First-principles data

crystal & symmetry & functional & remark & bulk modulus [GPa] & measured \\
\hline
AgTlS2 & I-42d & BEEF-vdW & - & 41 & - \\
tetragonal MgNi$_{4}$As$_{2}$ & P4$_{2}$/mnm, #136 & SevenNet-l3i5 (machine-learned potential) & - & 130 & - \\
triclinic Sr$_{2}$Ca$_{2}$MgAg & P$\bar{1}$, #2 & PET-OMat-S (machine-learned potential) & - & 19 & - \\
B3 magnesium monosulfide & - & PBEsol+D3(BJ) & - & 60 & MgS (Fm-3m): bulk modulus = 78.9 GPa \\
tetragonal SrAg$_{2}$Te$_{2}$ & I4/mmm, #139 & DFT-LDA & - & 57 & - \\
trigonal V$_{2}$Mo$_{3}$Cr$_{4}$ & P$\bar{3}$m1, #164 & GGA-PBEsol & - & 261 & - \\
YBi2ScO6 & P1 & SevenNet-0 (machine-learned potential) & - & 105 & - \\
tetragonal Mn$_{2}$CrGeN & I4/mcm, #140 & MACE-MPA-0 (machine-learned potential) & doubtful & 126 & - \\
monoclinic In$_{3}$GaNAs$_{3}$ & Cm, #8 & PET-OMat-S (machine-learned potential) & - & 58 & - \\
orthorhombic Sc$_{2}$ZnAl$_{3}$ & Pmm2, #25 & SevenNet-0 (machine-learned potential) & - & 83 & - \\
chalcopyrite AGS & I$\bar{4}$2d, #122 & GGA-PBEsol & - & 73 & bulk modulus = 60 GPa (give or take 8, by high-pressure x-ray diffraction) \\
rhombohedral LiFeHf$_{2}$O$_{6}$ & R3, #146 & r²SCAN & - & 146 & - \\
orthorhombic ordered NbMo$_{2.5}$W$_{0.5}$ & Immm, #71 & MACE-MPA-0 (machine-learned potential) & - & 295 & - \\
cubic ScMnFe$_{4}$ & F$\bar{4}$3m, #216 & MACE-MPA-0 (machine-learned potential) & - & 128 & - \\
monoclinic LuAlTa$_{2}$O$_{8}$ & P2, #3 & GGA-PBEsol & - & 194 & - \\
wurtzite InP & P63mc & SOGGA & - & 69 & InP (zincblende, F-43m): bulk modulus = 71.1 GPa (300 K, derived from measured elastic constants, ultrasonic wave velocity) \\